Computed values

formula  symmetry  system  observed  functional  result
TiNb$_{2}$CN$_{2}$  No. 187  -  -  SevenNet-0 (machine-learned potential)  C$_{44}$ 90.48 GPa; Hill-averaged Poisson ratio 0.309; v$_{L}$ (polycrystal) 8.174 km s⁻¹; S-wave velocity of the polycrystalline material 4.297 km s⁻¹; elastic-constant Debye temperature T$_{D}$ 643.9 K
ScGaPAs  No. 160  -  -  PET-OMAD-S (machine-learned potential)  C$_{44}$ 1.47 GPa; Hill-averaged Poisson ratio 0.431
MoCoCu2  P4mm  -  -  MACE-MPA-0 (machine-learned potential)  C$_{44}$ 97.26 GPa; Hill-averaged Poisson ratio 0.352; v$_{L}$ (polycrystal) 4.853 km s⁻¹; S-wave velocity of the polycrystalline material 2.321 km s⁻¹; elastic-constant Debye temperature T$_{D}$ 332.8 K
CaAl2Si2-type BaCd2As2  P-3m1  -  -  PET-OMAD-S (machine-learned potential)  C$_{44}$ 23.51 GPa; Hill-averaged Poisson ratio 0.267; v$_{L}$ (polycrystal) 3.585 km s⁻¹; S-wave velocity of the polycrystalline material 2.023 km s⁻¹; elastic-constant Debye temperature T$_{D}$ 223.9 K
TiNbRu2  P4/mmm  -  -  MACE-MPA-0 (machine-learned potential)  C$_{44}$ 57.52 GPa; Hill-averaged Poisson ratio 0.352; v$_{L}$ (polycrystal) 5.840 km s⁻¹; S-wave velocity of the polycrystalline material 2.789 km s⁻¹; elastic-constant Debye temperature T$_{D}$ 376.4 K
Li$_{2}$CuAs  No. 194  -  -  PET-OMAD-S (machine-learned potential)  C$_{44}$ 23.64 GPa; Hill-averaged Poisson ratio 0.212; v$_{L}$ (polycrystal) 4.921 km s⁻¹; S-wave velocity of the polycrystalline material 2.976 km s⁻¹; elastic-constant Debye temperature T$_{D}$ 400.8 K
ordered Si$_{0.5}$Ge$_{0.5}$  No. 164  (0001) biaxial strain, ε = +1%  -  PBEsol  C$_{44}$ 42.37 GPa; strain energy per atom 2.446 meV/atom; average in-plane normal stress (+ tensile, − compressive) 1.838 GPa; Hill-averaged Poisson ratio 0.220; v$_{L}$ (polycrystal) 6.109 km s⁻¹; S-wave velocity of the polycrystalline material 3.662 km s⁻¹
InGaN2  R3m  +1% uniaxial strain along [0001]  -  PBEsol  C$_{44}$ 58.72 GPa; strain energy per atom 0.989 meV/atom; tension-positive uniaxial stress 2.735 GPa; Hill-averaged Poisson ratio 0.298; v$_{L}$ (polycrystal) 6.112 km s⁻¹; S-wave velocity of the polycrystalline material 3.276 km s⁻¹
PtCuAl  No. 156  -  -  PET-OMat-S (machine-learned potential)  C$_{44}$ 53.76 GPa; Hill-averaged Poisson ratio 0.348; v$_{L}$ (polycrystal) 4.347 km s⁻¹; S-wave velocity of the polycrystalline material 2.097 km s⁻¹; elastic-constant Debye temperature T$_{D}$ 288.9 K
Ti$_{2}$VCN$_{2}$  No. 156  -  -  PET-OMat-S (machine-learned potential)  C$_{44}$ 166.6 GPa; Hill-averaged Poisson ratio 0.254; v$_{L}$ (polycrystal) 9.326 km s⁻¹; S-wave velocity of the polycrystalline material 5.353 km s⁻¹; elastic-constant Debye temperature T$_{D}$ 836.2 K
rutile stannic oxide  -  -  C44 103.1 GPa (cassiterite (rutile structure), 298 K), Poisson's ratio 0.29 (single crystal, Voigt-Reuss-Hill average of ultrasonic elastic constants)  PET-OMAD-S (machine-learned potential)  C$_{44}$ 87.47 GPa; highest Γ-point phonon frequency of the simulation cell 723.4 cm⁻¹; Hill-averaged Poisson ratio 0.379
Cu$_{3}$AsS$_{4}$  No. 121  -  Cu3AsS4 (phase not stated): longitudinal speed of sound 5.5 km/s (298 K, ultrasound), transverse speed of sound 3.3 km/s (298 K, ultrasound)  r2SCAN  C$_{44}$ 49.16 GPa; Hill-averaged Poisson ratio 0.311; v$_{L}$ (polycrystal) 5.358 km s⁻¹; S-wave velocity of the polycrystalline material 2.808 km s⁻¹; elastic-constant Debye temperature T$_{D}$ 356.0 K
ordered Hf$_{0.5}$Ti$_{0.5}$C  No. 129  -  -  MACE-MPA-0 (machine-learned potential)  C$_{44}$ 170.8 GPa; Hill-averaged Poisson ratio 0.192; v$_{L}$ (polycrystal) 7.441 km s⁻¹; S-wave velocity of the polycrystalline material 4.594 km s⁻¹; elastic-constant Debye temperature T$_{D}$ 667.3 K
ScInAlN3  P3m1  -  -  PET-MAD-S 1.6 (machine-learned potential)  C$_{44}$ 123.5 GPa; Hill-averaged Poisson ratio 0.244; v$_{L}$ (polycrystal) 8.185 km s⁻¹; S-wave velocity of the polycrystalline material 4.765 km s⁻¹; elastic-constant Debye temperature T$_{D}$ 714.3 K
B2NP  P3m1  -  -  PET-OMAD-S (machine-learned potential)  C$_{44}$ 156.3 GPa; Hill-averaged Poisson ratio 0.199; Vickers hardness (empirical model) 24.30 GPa; v$_{L}$ (polycrystal) 11.59 km s⁻¹; S-wave velocity of the polycrystalline material 7.104 km s⁻¹; elastic-constant Debye temperature T$_{D}$ 1136 K
NbVN2  P-6m2  -  -  PET-OMAD-S (machine-learned potential)  C$_{44}$ 199.9 GPa; Hill-averaged Poisson ratio 0.220; v$_{L}$ (polycrystal) 8.862 km s⁻¹; S-wave velocity of the polycrystalline material 5.312 km s⁻¹; elastic-constant Debye temperature T$_{D}$ 823.9 K
CdF2  P42/mnm  -  CdF2 (fluorite, Fm-3m): Poisson's ratio 0.36 (295 K, Hill average of single-crystal constants, ultrasonic pulse)  PBEsol  C$_{44}$ 19.06 GPa; Hill-averaged Poisson ratio 0.389
BaCd$_{2}$Sb$_{2}$  No. 164  -  -  PET-OMAD-S (machine-learned potential)  C$_{44}$ 6.81 GPa; Hill-averaged Poisson ratio 0.353; v$_{L}$ (polycrystal) 2.985 km s⁻¹; S-wave velocity of the polycrystalline material 1.422 km s⁻¹; elastic-constant Debye temperature T$_{D}$ 150.9 K
GaB2P3  P3m1  -  -  PET-OMAD-S (machine-learned potential)  C$_{44}$ 43.58 GPa; Hill-averaged Poisson ratio 0.283; Vickers hardness (empirical model) 9.433 GPa; v$_{L}$ (polycrystal) 7.548 km s⁻¹; S-wave velocity of the polycrystalline material 4.153 km s⁻¹; elastic-constant Debye temperature T$_{D}$ 570.7 K
graphite (carbon)  No. 194  -  C44 3.84 GPa (graphite, inelastic neutron scattering), Poisson's ratio 0.31 (graphite, polycrystal, 298 K, isotropic graphite, extrapolated to zero porosity)  rev-vdW-DF2  C$_{44}$ 5.58 GPa; Hill-averaged Poisson ratio 0.204
MgZn2Te3  P3m1  -  -  PET-OMAD-S (machine-learned potential)  C$_{44}$ 15.09 GPa; Hill-averaged Poisson ratio 0.317; v$_{L}$ (polycrystal) 3.654 km s⁻¹; S-wave velocity of the polycrystalline material 1.892 km s⁻¹; elastic-constant Debye temperature T$_{D}$ 203.7 K
Heusler LuPd2Pb  Fm-3m  -  -  PBEsol  C$_{44}$ 46.91 GPa; Hill-averaged Poisson ratio 0.389; v$_{L}$ (polycrystal) 3.422 km s⁻¹; S-wave velocity of the polycrystalline material 1.460 km s⁻¹; elastic-constant Debye temperature T$_{D}$ 184.3 K
TiAg$_{2}$Al  No. 99  -  -  EAM (force field)  C$_{44}$ 35.76 GPa; Hill-averaged Poisson ratio 0.366; v$_{L}$ (polycrystal) 4.168 km s⁻¹; S-wave velocity of the polycrystalline material 1.915 km s⁻¹; elastic-constant Debye temperature T$_{D}$ 248.4 K
Ga$_{2}$AlPSb$_{2}$  No. 119  -  -  PET-OMat-S (machine-learned potential)  C$_{44}$ 40.34 GPa; Hill-averaged Poisson ratio 0.242; Vickers hardness (empirical model) 4.931 GPa; v$_{L}$ (polycrystal) 4.599 km s⁻¹; S-wave velocity of the polycrystalline material 2.682 km s⁻¹; elastic-constant Debye temperature T$_{D}$ 295.7 K
L12 Pt$_{3}$Pb  -  -  -  LDA  C$_{44}$ 66.61 GPa; Hill-averaged Poisson ratio 0.387; v$_{L}$ (polycrystal) 3.852 km s⁻¹; S-wave velocity of the polycrystalline material 1.653 km s⁻¹; elastic-constant Debye temperature T$_{D}$ 218.1 K
Li$_{2}$AgGe  No. 216  -  -  PBEsol  C$_{44}$ 61.03 GPa; Hill-averaged Poisson ratio 0.269
half-Heusler NbFeBi  No. 216  -  -  PBEsol  C$_{44}$ 43.84 GPa; Hill-averaged Poisson ratio 0.332; v$_{L}$ (polycrystal) 4.743 km s⁻¹; S-wave velocity of the polycrystalline material 2.380 km s⁻¹; elastic-constant Debye temperature T$_{D}$ 302.9 K
Al$_{3}$PN$_{2}$  No. 119  -  -  PET-OMat-S (machine-learned potential)  C$_{44}$ 101.8 GPa; Hill-averaged Poisson ratio 0.275; Vickers hardness (empirical model) 11.18 GPa; v$_{L}$ (polycrystal) 9.085 km s⁻¹; S-wave velocity of the polycrystalline material 5.064 km s⁻¹; elastic-constant Debye temperature T$_{D}$ 706.4 K
Au  Fm-3m  -  C44 42 GPa (fcc, 298 K), Poisson's ratio 0.42 (fcc, as drawn), longitudinal speed of sound 3.24 km/s (polycrystal, 295 K), transverse speed of sound 1.19 km/s (polycrystal), Debye temperature 165 K (fcc)  LDA  C$_{44}$ 38.65 GPa; Hill-averaged Poisson ratio 0.437; v$_{L}$ (polycrystal) 3.426 km s⁻¹; S-wave velocity of the polycrystalline material 1.144 km s⁻¹; elastic-constant Debye temperature T$_{D}$ 152.1 K
Ta$_{2}$WN$_{3}$  No. 189  -  -  MACE-MPA-0 (machine-learned potential)  C$_{44}$ 89.72 GPa; Hill-averaged Poisson ratio 0.399; v$_{L}$ (polycrystal) 5.535 km s⁻¹; S-wave velocity of the polycrystalline material 2.270 km s⁻¹; elastic-constant Debye temperature T$_{D}$ 344.3 K
lithium antimonide  No. 225  -  -  PBEsol  C$_{44}$ 50.32 GPa; Hill-averaged Poisson ratio 0.179; v$_{L}$ (polycrystal) 4.519 km s⁻¹; S-wave velocity of the polycrystalline material 2.827 km s⁻¹; elastic-constant Debye temperature T$_{D}$ 359.9 K
B2 ZnCu  -  -  C44 82.4 GPa (experiment), Poisson's ratio 0.356 (298 K, adiabatic, Hill average of single-crystal elastic constants, ultrasonic)  PBE  C$_{44}$ 83.28 GPa; isotropically averaged Drude plasma energy 9.616 eV; ⟨ρλ⟩ (orientational average) 7.221 10⁻¹⁶ Ω m²; Hill-averaged Poisson ratio 0.367